Computed values

## wurtzite-derived Mg₂PN₃
an optimally tuned hybrid results
calculated band gap Eg: 6.0 eV
experiment: band gap = 5.3 eV (powder, N K-edge X-ray emission and absorption spectroscopy)

## Li4Ti3Sn2O12 (C2/c)
HSE06 results
calculated band gap Eg: 4.5 eV